According to LDA, ZrCo<sub>7</sub>Si<sub>8</sub> (Pmmm) has a D(E) averaged from about 0.4 eV below to about 0.4 eV above E<sub>F</sub> of 0.596 states/eV per atom, a near-E<sub>F</sub> spin polarization of -1.73 % and a largest atomic spin magnetic moment of 0.203 Bohr magnetons.

At the PBEsol level, Li<sub>2</sub>TaNbO<sub>6</sub> (R3) (under uniaxial strain of +1.6% in the [1-100] direction) shows an average lateral strain of -0.329 %.

According to LDA, a sheet of PbZrSe2Te (remark: doubtful: it includes the strain energy of another functional's geometry) has an E<sub>f</sub> of -0.71 eV per atom.

According to PBEsol, ordered GaP<sub>0.5</sub>As<sub>0.5</sub> (P3m1) (biaxially strained by -2% in the (10-10) plane) has a minimum optical phonon frequency ω<sub>min</sub> at the Γ point (imaginary modes negative) of 56.82 cm-1.

At the PBE level, antifluorite lithium oxide (biaxially strained by -0.8% in the (111) plane) shows a volume of 8.2 Å³/atom. Measurements on unstrained Li2O (Fm-3m) find a volume of 8.26 Å³/atom (diffraction).

At the PET-MAD-S 1.6 (machine-learned potential) level, Cu<sub>2</sub>CdSnO<sub>4</sub> (C2/m) (biaxially strained by -1% in the (001) plane) shows a ΔE vs. the undeformed cell of 2.011 meV/atom and a mean in-plane normal stress in the tension-positive convention of -2.333 GPa.

According to r2SCAN, ordered Ge<sub>0.5</sub>Si<sub>0.5</sub>O<sub>2</sub> (Cmmm) has a hole conductivity effective mass (directional harmonic mean) of 1.296 m_0.

According to PBE, SnGe<sub>2</sub>O<sub>6</sub> (C2) (biaxially strained by -2.4% in the (001) plane) has a ΔE vs. the undeformed cell of 3.589 meV/atom and a mean in-plane normal stress in the tension-positive convention of -1.283 GPa.

At the SevenNet-l3i5 (machine-learned potential) level, RhCu (P-6m2) shows a C<sub>44</sub> of 46.48 GPa, a Poisson's ratio ν<sub>H</sub> in the Hill approximation of 0.360, a longitudinal sound velocity v<sub>l</sub> (polycrystalline) of 5.183 km/s, a v<sub>t</sub> (polycrystal) of 2.423 km/s and a Θ<sub>D</sub> (elastic) of 342.8 K.

At the PET-OMat-S (machine-learned potential) level, Li2FeNi3O8 (R-3m) (+3% uniaxial strain along [0001], other dimensions held) shows a ΔE vs. the undeformed cell of 5.275 meV/atom and a uniaxial stress (tension positive) of 5.653 GPa.

At the PBEsol level, antiperovskite Ti<sub>3</sub>AlN (biaxially strained by -0.75% in the (001) plane) shows a ΔE vs. the undeformed cell of 0.739 meV/atom and a mean in-plane normal stress in the tension-positive convention of -1.282 GPa.

According to rSCAN, Heusler LiPd2Ge (Fm-3m) has a D(E) averaged from about 0.2 eV below to about 0.2 eV above E<sub>F</sub> of 0.421 states/eV per atom and an average v<sub>F</sub> of 7.625 10⁵ m/s.

According to PBEsol, CdZn2O3 (Imm2) (+1.5% biaxial strain in the (001) plane) has a cell length a of 3.351 angstrom, a b-axis length of 10.16 angstrom, a c lattice constant of 4.613 angstrom, a D<sub>calc</sub> of 6.155 g/cm³, a mean NN distance of 2.005 angstrom and a min. Zn–1NN distance of 1.966 angstrom.

At the PBEsol level, SiO2 (P1) (-1% biaxial strain in the (001) plane) shows a m<sub>e</sub>* of 0.58 m_0. Experiment gives SiO2 (amorphous) an electron mass of 0.5 m_e (film, tunnelling effective mass, thermally grown thin oxide, Fowler-Nordheim tunnelling).

At the PBE+D3(BJ) level, ordered AlTe<sub>0.5</sub>Se<sub>0.5</sub> (R3m) shows a C<sub>13</sub> of 10.66 GPa, a C<sub>33</sub> of 33.30 GPa, a C<sub>44</sub> of 8.99 GPa and a Poisson's ratio ν<sub>H</sub> in the Hill approximation of 0.249.

According to PBEsol, TiGeO<sub>4</sub> (F-43m) (fixed SnGeO<sub>4</sub> cell) has a theoretical direct band gap of 3.614 eV.

According to PBEsol, Bi<sub>3</sub>TiAl<sub>2</sub>O<sub>9</sub> (P4/mmm) (at p = 12 GPa) has a D(E) averaged from about 0.4 eV below to about 0.4 eV above E<sub>F</sub> of 0.180 states/eV per atom.

According to PBE+D4, AlB3N4 (Imm2) (at 2 GPa) (remark: doubtful) has a hole conductivity effective mass (directional harmonic mean) of 1.124 m_0.

At the r2SCAN level, Sr2TiTaO6 (P4/mmm) (remark: doubtful: it includes the strain energy of another functional's geometry) shows an E<sub>f</sub> of -3.36 eV per atom.

At the PBEsol level, ordered Si<sub>2.5</sub>Ge<sub>0.5</sub>N<sub>4</sub> (Pm) (+2.4% axial strain along [010] at fixed cross-section) shows a mean NN distance of 1.750 angstrom, a min. N–1NN distance of 1.727 angstrom and a longest N–neighbour distance in the first coordination sphere of 1.842 angstrom.

At the LDA (VWN) level, 2H-ScCuO2 (P63/mmc) (at 3 GPa) (remark: doubtful) shows a hole conductivity effective mass (directional harmonic mean) of 2.092 m_0.

According to r²SCAN+rVV10, GeSi<sub>3</sub>C<sub>3</sub>Sn (P3m1) (remark: doubtful: it includes the strain energy of another functional's geometry) has an E<sub>f</sub> of 0.35 eV per atom.

At the PBE level, δ-tungsten mononitride shows a D(E) averaged from about 0.2 eV below to about 0.2 eV above E<sub>F</sub> of 0.520 states/eV per atom and an average v<sub>F</sub> of 6.963 10⁵ m/s.

At the PBEsol level, ordered In<sub>0.75</sub>Sc<sub>0.25</sub>N (R3m) shows a G<sub>Hill</sub> of 49.42 GPa, an E<sub>Hill</sub> of 132.5 GPa, a C<sub>11</sub> of 228.3 GPa, a C<sub>12</sub> of 107.3 GPa and a C<sub>13</sub> of 86.02 GPa.

At the r2SCAN level, ordered AlP<sub>0.5</sub>As<sub>0.5</sub> (P3m1) shows a bulk elastic modulus of 83 GPa.

At the PET-OMAD-S (machine-learned potential) level, indium phosphide (InP) shows a G<sub>Hill</sub> of 31.61 GPa, an E<sub>Hill</sub> of 81.32 GPa and an energy relative to wurtzite of -3.19 meV/atom. As measured, it has a shear modulus of 34 GPa and a Young's modulus of 89 GPa.

At the LDA level, MoVSe<sub>4</sub> (P-6m2) shows a largest atomic spin magnetic moment of 0.453 Bohr magnetons.

According to LAK, hafnium oxide (HfO<sub>2</sub>) (P4<sub>2</sub>/nmc) has a volume of 11.2 Å³/atom. In the lab, HfO2 (P21/c) shows a volume of 11.53 Å³/atom (diffraction).

According to PET-OMat-S (machine-learned potential), Sn3GeO8 (Pmmm) (-1% biaxial strain in the (001) plane) has a ΔE vs. the undeformed cell of 3.918 meV/atom and a mean in-plane normal stress in the tension-positive convention of -5.330 GPa.

According to GFN1-xTB (tight binding), W<sub>3</sub>MoTeSe<sub>7</sub> (Pm) (biaxially strained by +1.5% in the (001) plane) (remark: doubtful: it relaxed to a cell whose proportions differ from the given one's by over 8%) has a ΔE vs. the undeformed cell of 4.724 meV/atom and a mean in-plane normal stress in the tension-positive convention of 2.438 GPa.

At the LDA level, InScN2 (P3m1) shows a hole conductivity effective mass (directional harmonic mean) of 0.603 m_0.

At the PBE+U level, KTl<sub>2</sub>MnF<sub>6</sub> (P-1) shows a volume of 18.7 Å³/atom.